Relaxed structures from a DFT study of interstitial Fe in GeAsSe (Pnna)

They can include metastable forms and reference structures, such as a clean host or a free molecule. Learned potentials proposed many of the starting structures, and made any amorphous part.

A periodic cell (16 As, 1 Fe, 16 Ge and 16 Se atoms, charge -4, net moment 4 μB), relaxed in DD-RSH-CAM with forces of up to 0.12 eV/Å left:
49
Lattice="10.1717 0 0 0 10.1885 0 0 0 11.9088" pbc="T T T"
As 4.622 4.55 0.873
Fe 2.003 3.895 0.983
As 2.905 6.331 0.987
Se 7.056 1.566 1.34
As 8.084 6.065 1.445
Se 5.592 8.609 1.405
Se 0.264 8.833 1.467
Se 2.426 1.465 1.592
As 9.672 4.239 1.684
Ge 6.205 5.067 2.741
Ge 3.905 7.658 2.768
Ge 8.679 2.406 2.948
Ge 6.309 0.026 2.97
Ge 9.139 7.619 3.045
Ge 1.173 0.105 3.118
Ge 3.664 2.761 3.427
Ge 1.386 4.776 3.371
Se 7.074 3.559 4.361
Se 5.083 6.374 4.375
As 2.918 9.154 4.437
As 7.943 9.179 4.508
As 4.624 0.724 4.62
Se 0.429 6.612 4.614
As 9.651 0.767 4.846
Se 1.74 2.942 5.004
As 0.536 9.48 7.044
Se 8.078 6.677 7.22
As 2.338 0.956 7.347
Se 9.757 3.593 7.31
As 7.213 0.984 7.442
Se 4.788 3.725 7.409
As 5.533 9.391 7.425
Se 2.892 6.792 7.581
Ge 1.095 2.508 8.767
Ge 8.934 5.191 8.84
Ge 6.553 7.624 8.844
Ge 9.03 10.15 8.773
Ge 6.163 2.58 8.978
Ge 3.916 5.239 9.006
Ge 3.801 10.038 9.139
Ge 1.477 7.913 9.286
As 2.083 4.176 10.267
Se 8.199 8.586 10.343
Se 9.967 1.419 10.404
As 7.339 4.188 10.406
As 0.429 5.93 10.487
Se 4.727 1.572 10.554
As 5.644 5.958 10.651
Se 3.378 8.278 10.881

A periodic cell (16 As, 1 Fe, 16 Ge and 16 Se atoms, net moment 4 μB), relaxed in DD-RSH-CAM:
49
Lattice="10.1717 0 0 0 10.1885 0 0 0 11.9088" pbc="T T T"
Fe 4.74 2.06 0.986
As 4.836 4.619 1.104
Se 0.356 8.659 1.262
Se 7.168 1.325 1.442
Se 5.329 8.615 1.357
As 2.817 5.892 1.495
As 8.194 5.859 1.473
Se 2.2 1.708 1.567
As 9.811 4.033 1.616
Ge 1.291 10.14 2.849
Ge 6.356 5.104 2.938
Ge 3.919 7.533 2.93
Ge 9.22 7.562 2.904
Ge 8.563 2.479 3.042
Ge 6.244 9.982 3.064
Ge 1.327 4.912 3.192
Ge 3.863 2.534 3.391
As 9.724 0.809 4.413
As 8.086 9.125 4.443
Se 5.454 6.629 4.503
As 2.788 9.059 4.469
Se 7.086 3.494 4.559
Se 0.418 6.599 4.574
As 4.556 0.541 4.737
Se 2.2 3.481 4.841
Se 9.729 3.486 7.311
Se 4.779 3.619 7.253
Se 2.936 6.694 7.294
Se 8.072 6.72 7.257
As 5.567 9.347 7.404
As 2.094 0.883 7.465
As 7.278 0.938 7.488
As 0.376 9.295 7.488
Ge 3.843 5.132 8.808
Ge 8.891 5.133 8.775
Ge 1.016 2.547 8.933
Ge 6.21 2.664 8.866
Ge 1.503 7.649 8.918
Ge 6.581 7.654 8.887
Ge 3.811 10.129 8.959
Ge 8.9 0 9.111
Se 4.531 1.77 10.345
As 2.107 4.243 10.34
As 7.225 4.293 10.398
As 0.399 5.996 10.351
As 5.492 6.034 10.43
Se 2.954 8.618 10.539
Se 9.822 1.571 10.607
Se 8.003 8.599 10.575

A periodic cell (16 As, 1 Fe, 16 Ge and 16 Se atoms, charge -2, net moment 2 μB), relaxed in DD-RSH-CAM with forces of up to 0.14 eV/Å left:
49
Lattice="10.1717 0 0 0 10.1885 0 0 0 11.9088" pbc="T T T"
Se 7.406 1.411 1.305
Se 2.149 1.409 1.381
As 4.555 4.22 1.457
Fe 2.682 6.183 1.479
Se 5.462 8.61 1.457
As 9.714 4.21 1.617
As 7.989 5.93 1.601
Se 0.531 8.313 1.632
Ge 6.395 0.015 2.892
Ge 3.567 2.574 2.93
Ge 8.663 2.501 2.97
Ge 6.198 5.02 3.044
Ge 1.349 10.09 3.005
Ge 3.982 7.644 3.081
Ge 1.224 5.109 3.243
Ge 9.05 7.5 3.184
As 9.762 0.865 4.468
As 4.75 1.021 4.455
Se 7.156 3.439 4.548
As 8.019 9.297 4.497
Se 2.036 3.347 4.617
As 3.11 9.388 4.583
Se 5.498 6.641 4.65
Se 0.055 6.383 4.885
Se 9.864 3.502 7.245
As 0.378 9.354 7.341
As 2.173 0.924 7.372
Se 4.744 3.602 7.371
Se 7.849 6.586 7.4
As 7.168 0.811 7.544
Se 3.137 6.843 7.539
As 5.479 9.242 7.531
Ge 8.884 4.994 8.78
Ge 1.135 2.567 8.883
Ge 1.36 7.684 8.858
Ge 3.748 0.026 9.033
Ge 6.105 2.482 8.963
Ge 3.937 5.142 9.019
Ge 8.934 10.174 9.05
Ge 6.556 7.587 9.169
As 0.37 5.98 10.324
As 7.45 3.881 10.428
As 2.103 4.275 10.414
Se 9.926 1.548 10.532
Se 4.61 1.605 10.58
As 5.748 5.676 10.623
Se 8.217 8.574 10.617
Se 2.203 9.094 10.665
As 3.617 7.204 11.299

A periodic cell (16 As, 1 Fe, 16 Ge and 16 Se atoms, charge -2, net moment 4 μB), relaxed in DD-RSH-CAM:
49
Lattice="10.1717 0 0 0 10.1885 0 0 0 11.9088" pbc="T T T"
Se 7.415 1.393 1.319
Se 2.173 1.442 1.39
Se 5.413 8.665 1.411
As 4.596 4.228 1.509
Fe 2.731 6.148 1.466
As 9.708 4.203 1.616
As 7.997 5.932 1.599
Se 0.546 8.339 1.647
Ge 3.582 2.589 2.948
Ge 6.399 10.171 2.893
Ge 8.662 2.499 2.97
Ge 1.374 10.116 3.014
Ge 6.231 5.045 3.087
Ge 3.995 7.644 3.072
Ge 1.242 5.108 3.203
Ge 9.062 7.506 3.182
As 4.776 1.04 4.438
As 9.772 0.874 4.458
As 8.037 9.294 4.511
Se 2.059 3.362 4.62
Se 7.171 3.437 4.564
As 3.132 9.404 4.571
Se 5.569 6.713 4.653
Se 0.084 6.377 4.865
Se 9.87 3.474 7.229
As 0.345 9.348 7.31
As 2.142 0.912 7.412
Se 4.713 3.591 7.374
Se 7.881 6.579 7.366
Se 3.085 6.818 7.459
As 7.096 0.756 7.57
As 5.415 9.127 7.711
Ge 8.922 4.983 8.76
Ge 1.358 7.685 8.82
Ge 1.112 2.561 8.918
Ge 6.078 2.497 8.964
Ge 3.893 5.193 9.006
Ge 8.912 10.153 9.035
Ge 3.7 0.06 9.121
Ge 6.63 7.518 9.159
As 0.387 5.996 10.313
As 7.455 3.911 10.393
As 2.117 4.298 10.417
Se 9.861 1.527 10.529
Se 4.593 1.637 10.631
As 5.735 5.713 10.565
Se 8.164 8.568 10.624
Se 2.209 9.079 10.632
As 3.605 7.153 11.241

A periodic cell (16 As, 1 Fe, 16 Ge and 16 Se atoms, charge -3, net moment 3 μB), relaxed in DD-RSH-CAM:
49
Lattice="10.1717 0 0 0 10.1885 0 0 0 11.9088" pbc="T T T"
As 9.474 4.482 1.032
Se 7.07 1.499 1.314
As 7.934 6.334 1.338
Se 2.216 1.896 1.41
As 4.768 4.235 1.387
As 2.989 5.92 1.362
Se 5.33 8.704 1.365
Se 0.412 8.912 1.508
Ge 8.729 2.641 2.601
Ge 1.179 4.908 2.733
Ge 6.42 5.226 2.899
Ge 3.943 7.582 2.923
Ge 9.187 7.681 2.946
Ge 3.877 2.556 3.019
Ge 6.34 10.14 2.959
Ge 1.238 10.184 3.327
Fe 0.876 2.415 3.472
Se 7.414 3.661 4.335
Se 0.442 6.481 4.392
Se 5.414 6.617 4.51
As 7.945 9.097 4.506
As 4.692 0.754 4.617
As 3.017 9.113 4.593
Se 2.596 3.708 4.745
As 9.634 0.582 5.038
Se 4.825 3.546 7.327
Se 9.858 3.536 7.325
As 0.482 9.302 7.261
As 2.229 0.854 7.444
Se 8.037 6.599 7.378
Se 3.019 6.69 7.403
As 5.591 9.296 7.416
As 7.253 0.905 7.487
Ge 1.135 2.511 8.901
Ge 3.897 5.084 8.878
Ge 8.976 5.066 8.907
Ge 8.997 10.128 8.939
Ge 6.174 2.517 8.981
Ge 6.598 7.621 9.023
Ge 1.493 7.679 9.025
Ge 3.874 10.086 9.037
As 2.207 4.132 10.41
Se 4.68 1.545 10.536
Se 9.901 1.484 10.498
As 7.296 4.121 10.465
As 0.51 5.895 10.481
As 5.579 5.868 10.53
Se 8.221 8.566 10.534
Se 3.099 8.538 10.64

A periodic cell (16 As, 16 Ge and 16 Se atoms), relaxed in HSE06:
48
Lattice="10.1717 0 0 0 10.1885 0 0 0 11.9088" pbc="T T T"
Se 2.152 1.566 1.314
Se 7.235 1.579 1.336
Se 0.377 8.543 1.305
Se 5.472 8.54 1.308
As 4.697 4.176 1.589
As 9.776 4.178 1.591
As 2.96 5.895 1.554
As 8.043 5.898 1.569
Ge 1.256 10.152 2.783
Ge 6.339 10.152 2.791
Ge 4.039 7.601 2.949
Ge 3.562 2.506 2.975
Ge 8.653 2.511 2.991
Ge 9.135 7.596 2.958
Ge 1.279 5.055 3.161
Ge 6.36 5.065 3.177
As 4.648 0.821 4.38
As 9.749 0.825 4.384
As 2.913 9.254 4.372
As 8.01 9.261 4.367
Se 2.177 3.469 4.644
Se 0.378 6.667 4.623
Se 5.448 6.68 4.623
Se 7.256 3.47 4.652
Se 2.906 6.72 7.229
Se 7.983 6.708 7.221
Se 4.691 3.511 7.286
Se 9.803 3.513 7.274
As 7.246 0.937 7.529
As 2.177 0.951 7.529
As 0.434 9.391 7.496
As 5.503 9.377 7.492
Ge 3.796 5.141 8.728
Ge 8.888 5.133 8.712
Ge 6.121 2.598 8.949
Ge 1.521 7.689 8.893
Ge 6.609 7.69 8.887
Ge 1.04 2.598 8.953
Ge 3.838 0.045 9.107
Ge 8.923 0.044 9.097
As 2.109 4.314 10.34
As 7.205 4.311 10.325
As 0.373 6.036 10.293
As 5.472 6.032 10.29
Se 8.034 8.611 10.548
Se 4.721 1.635 10.603
Se 9.784 1.648 10.595
Se 2.941 8.613 10.551
